DFT results

We ran r2SCAN on NiIn2 (R-3m) and found that its D_calc is 8.31 g/cm3, its decomposition energy (negative if stable) is 39 meV atom⁻¹, its cohesive energy (E_coh) is 3.31 eV atom⁻¹ and its N(EF) is 0.32 per eV per atom.

We ran ΔSCF r2SCAN on 3C-SiC:ClV⁺ with strain (%) = (+2, 0, −2) and found that its photon energy of the ZPL is 0.6394 eV.

We ran HSE06, with the vacuum from r2SCAN+rVV10 on the (010) facet of orthorhombic Al4As2GeI2 (No. 20) and found that its ionisation energy calculated with HSE06 is 4.97 eV and its electron affinity (EA) from the HSE06 hybrid functional is 2.93 eV.

When rhombohedral AlBa3F5Sn (No. 160) (element: F, temperature: 800, vacancies: 0) is calculated with PET-MAD, by classical dynamics (remark: the mean slope of a curved Arrhenius plot), the Ea for F diffusion (perfect crystal, uMLIP-MD) is 0.40 eV.

We ran r2SCAN on rhombohedral N2PrZr (No. 166) and found that its bulk elastic modulus is 198 GPa.

We ran PBE on the (001) facet of tetragonal BaLa3SbSn (No. 129) and found that its surface formation energy is 0.2 J/m².

We ran r2SCAN on trigonal AlBaGeH (No. 156) and found that its mean atomic volume is 22 Å3/atom. In experiments on AlBaGeH (P3m1), the volume is 21.32 Å³/atom (300 K, diffraction).

We ran r2SCAN on the (001) facet of monoclinic Ni3Te2 (No. 11) (no spin) and found that its surface formation energy is 0.3 J/m².